{"formula": "Hf2Nb3N5", "sg": "R-3m, rhombohedral", "xc": "DFT (PBEsol)", "mass density [g/cm^3]": 10.83, "average nearest-neighbor distance ⟨dNN⟩ [Å]": 2.205, "length of lattice vector a [Å]": 3.130, "c-axis length [Å]": 38.24, "mean distance d_avg of the 6 nearest atoms from the Nb site [Å]": 2.216}
{"formula": "SnPtSe4", "sg": "P-3m1, trigonal", "case": "ε_biax = -1% in the (0001) plane", "xc": "rVV10", "out-of-plane strain ε⊥ for the (0001) orientation [%]": 1.662}
{"formula": "Ga3PAsSb", "sg": "Imm2", "xc": "PET-MAD-S 1.6+D3(BJ) (machine-learned potential)", "remark": "without LO-TO splitting", "highest-frequency Γ mode without LO–TO splitting [cm^-1]": 340}
{"formula": "1T-tin diselenide", "case": "uniaxial ε_[11-20] = +1.5%, ε⊥ = 0", "lab value": "unstrained SnSe2 (CdI2 type (C6), P-3m1): smallest direct gap 1.62 eV (direct transition, optical absorption)", "xc": "GW (G0W0@PBE)", "calculated lowest direct bandgap [eV]": 1.169}
{"formula": "potassium sulfide (K2S)", "sg": "P6_3/mmc, hexagonal", "lab value": "K2S (Fm-3m): volume 33.65 Å³/atom (diffraction)", "xc": "DFT-LDA", "volume [Å3/atom]": 25.7}
{"formula": "Al3PAs2", "sg": "P3m1, trigonal", "xc": "DFT (PBEsol)", "volume [Å3/atom]": 22.0}
{"formula": "LaPbAlZrO6", "sg": "F-43m, cubic", "xc": "DFT-LDA", "enthalpy of formation [eV/atom]": -3.16}
{"formula": "Nb6CN2", "sg": "P-3m1, trigonal", "xc": "r2SCAN meta-GGA", "length of lattice vector a [Å]": 3.130, "c-axis length [Å]": 14.65, "mass density [g/cm^3]": 7.980, "average nearest-neighbor distance ⟨dNN⟩ [Å]": 2.178, "shortest N–neighbor distance in the first coordination shell [Å]": 2.169, "distance from nitrogen to the furthest atom in its first coordination sphere [Å]": 2.175}
{"formula": "V6GeSi", "sg": "Pm-3", "xc": "rev-vdW-DF2", "density of electronic states g(E) within roughly 0.2 eV on either side of the Fermi level [states/eV per atom]": 1.459}
{"formula": "CGeSi14", "sg": "P-42m, tetragonal", "xc": "PET-MAD-S 1.6 (machine-learned potential)", "C44 [GPa]": 77.25}
{"formula": "Mg2SnTiO6", "sg": "P4mm, tetragonal", "xc": "DFT (PBEsol)", "remark": "doubtful: it includes the strain energy of another functional's geometry", "enthalpy of formation [eV/atom]": -2.28}
{"formula": "Pb3Nb2SnO9", "sg": "Cm, monoclinic", "xc": "DFT (PBEsol)", "hole effective mass (harmonic mean over directions) [m_e]": 1.854}
{"formula": "MgPtTiO4", "sg": "Imma", "case": "+1% uniaxial strain along [001]", "xc": "DFT (PBEsol)", "length of lattice vector a [Å]": 5.694, "unit-cell edge length b [Å]": 5.879, "c-axis length [Å]": 9.947, "mass density [g/cm^3]": 6.608, "average nearest-neighbor distance ⟨dNN⟩ [Å]": 1.989, "shortest Mg–neighbor distance in the first coordination shell [Å]": 2.001}
{"formula": "SnGeO2", "sg": "Cm", "xc": "DFT-LDA", "hole effective mass (harmonic mean over directions) [m_e]": 1.075}
{"formula": "Y2Al3B3N8", "sg": "Pm", "xc": "r2SCAN meta-GGA", "remark": "doubtful", "electron band mass [m_e]": 0.45}
{"formula": "Mo2Se3Te", "sg": "P3m1", "lab value": "Mo2Se3Te (alloy, P63/mmc): optical gap 1.42 eV (1 layer, photoluminescence peak)", "xc": "DFT-LDA", "calculated Eg [eV]": 0.54}
{"formula": "Ti3VO8", "sg": "Cm, monoclinic", "case": "ε_biax = -1% in the (001) plane", "xc": "PET-OMat-S (machine-learned potential)", "E(ε) − E(0) [meV/atom]": 2.368, "average in-plane stress (σxx + σyy)/2 (tensile > 0) [GPa]": -2.797}
{"formula": "Be2Hf2AlSb", "sg": "P-6m2, hexagonal", "xc": "DFT-LDA", "length of lattice vector a [Å]": 3.916, "c-axis length [Å]": 7.067, "mass density [g/cm^3]": 9.266, "average nearest-neighbor distance ⟨dNN⟩ [Å]": 2.449, "shortest Hf–neighbor distance in the first coordination shell [Å]": 2.825, "distance from hafnium to the furthest atom in its first coordination sphere [Å]": 2.915}
{"formula": "RuRh", "sg": "R-3m, rhombohedral", "xc": "revTPSS", "volume [Å3/atom]": 13.6}
{"formula": "RuMn3S8", "sg": "R-3, rhombohedral", "xc": "DFT (PBE)", "volume [Å3/atom]": 14.5}
{"formula": "BiScAl2O6", "sg": "I-42m, tetragonal", "case": "P = 16 GPa", "xc": "GLLB-SC", "electron band mass [m_e]": 0.37}
{"formula": "Rb2GeSnIBr5", "sg": "Pmmm, orthorhombic", "xc": "DFT (PBE)", "remark": "doubtful: it includes the strain energy of another functional's geometry", "enthalpy of formation [eV/atom]": -1.16}
{"formula": "Pt4Bi7Sb", "sg": "R3, rhombohedral", "xc": "DFT (PBE)", "volume [Å3/atom]": 26.2}
{"formula": "Co3NiB2", "sg": "Fmm2, orthorhombic", "case": "uniaxial strain ε = +0.75% along [010]", "xc": "DFT (PBE)", "density of electronic states g(E) within roughly 0.2 eV on either side of the Fermi level [states/eV per atom]": 1.192, "spin polarization P close to the Fermi level [%]": -52.13, "largest atomic spin magnetic moment [μ_B]": 0.870, "E(ε) − E(0) [meV/atom]": 0.309, "σ_uniaxial (tensile > 0) [GPa]": 2.057}